Computed values

orthorhombic Li2O (lithium oxide) (space group #62), (100) in-plane biaxial strain of +1.5% / MN15 / calculated electronic band gap 8.97 eV; vs experimental value: unstrained Li2O (Fm-3m): band gap 8.0 eV (single crystal)
tetragonal intermetallic CsHg4Bi3 (space group #123) / PBEsol / calculated electronic band gap 0.00 eV
orthorhombic Hf2SnO (hafnium tin oxide) (space group #43), under 8 GPa pressure / r2SCAN+SOC / calculated electronic band gap 0.00 eV
hexagonal CuH (copper hydride) (space group #186), (0001) in-plane biaxial strain of -1.2% / LDA / calculated electronic band gap 0.39 eV
trigonal NbV2S2Se4 (space group #156), without spin polarization / r2SCAN+D3(BJ) / calculated electronic band gap 0.00 eV
BiAs7Te12 (space group Pm) / HSE06+D3(BJ) / calculated electronic band gap 0.45 eV
monoclinic Fr4Mg2TeSe3 (space group #8) / HSE06 / calculated electronic band gap 2.64 eV
Zr2AuGa3 (space group R-3m), -1.2% biaxial strain in the (11-20) plane / r2SCAN / calculated electronic band gap 0.00 eV
cubic intermetallic TiIr2Al (space group #225) / PBEsol+DMFT / calculated electronic band gap 0.00 eV
C3Se8 (space group P-1) / r2SCAN+D3(BJ) / calculated electronic band gap 1.23 eV
triclinic CH3N3O2Se (space group #2), (010) in-plane biaxial strain of +1.6% / r2SCAN+D3(BJ) / calculated electronic band gap 3.84 eV
B20 PtAl, +0.5% uniaxial strain parallel to [110] / HSE06 / calculated electronic band gap 0.00 eV; vs experimental value: unstrained PtAl (P213): band gap 0 eV (a metal, no gap)
rhombohedral HgPb4SSe4 (space group #160) / LDA / calculated electronic band gap 0.54 eV
cubic intermetallic ScPtAuAl (space group #216) / HSEsol+SOC / calculated electronic band gap 0.00 eV
orthorhombic GaAl3P4 (gallium aluminum phosphide) (space group #25), (100) in-plane biaxial strain of -1.5% / GW (G₀W₀@r2SCAN) / calculated electronic band gap 2.28 eV
tetragonal Ga3Al2P2Sb3 (space group #119) / B1WC / calculated electronic band gap 1.00 eV
rhombohedral Ge3H12AlN (space group #160) / evGW@r2SCAN / calculated electronic band gap 7.85 eV
tetragonal K2O (potassium oxide) (space group #136) / DD-PBE0 / calculated electronic band gap 2.76 eV
rhombohedral Cd2Hg3S5 (cadmium mercury sulfide) (space group #160), -1.2% uniaxial strain parallel to [1-100] / SOGGA / calculated electronic band gap 0.00 eV
WHf3S4Se4 (space group Cm), Cm order with 33% unlike pairs / EV93 / calculated electronic band gap 0.00 eV
monoclinic FeAuSb4 (iron gold antimonide) (space group #10) / HSE06 / calculated electronic band gap 0.00 eV
TaNO (space group C2/m) / r2SCAN / calculated electronic band gap 2.61 eV; vs experimental value: band gap 2.03 eV (powder, optical)
monoclinic Pt2AgNiSi4 (platinum silver nickel silicide) (space group #6), (001) in-plane biaxial strain of -1.5% / SCAN / calculated electronic band gap 0.00 eV
C5H5NTe3 (space group P-1), +1.2% biaxial strain in the (001) plane / HSE06+D3(BJ) / calculated electronic band gap 0.82 eV
tetragonal intermetallic Zr2TiCu3 (space group #123) / rev-vdW-DF2 / calculated electronic band gap 0.00 eV
orthorhombic Ga3AlP2As2 (space group #42), (100) in-plane biaxial strain of +1% / r2SCAN / calculated electronic band gap 1.50 eV
orthorhombic V5CdC2 (vanadium cadmium carbide) (space group #71) / HSE06 / calculated electronic band gap 0.00 eV
rhombohedral LaRu2FeO6 (lanthanum ruthenium iron oxide) (space group #146) / OFR2 (remark: doubtful) / calculated electronic band gap 0.00 eV
orthorhombic CH4N2Te (space group #62) / rVV10 / calculated electronic band gap 2.33 eV
Cr2NbWN4 (space group P3m1), -0.8% biaxial strain in the (0001) plane / PBEsol / calculated electronic band gap 0.00 eV
B5AlN4P2 (space group R3), +1% biaxial strain in the (0001) plane, other dimensions held / PBE0 / calculated electronic band gap 4.10 eV
Cr2PdB2 (space group Immm) / r2SCAN (remark: not the ground state; doubtful) / calculated electronic band gap 0.00 eV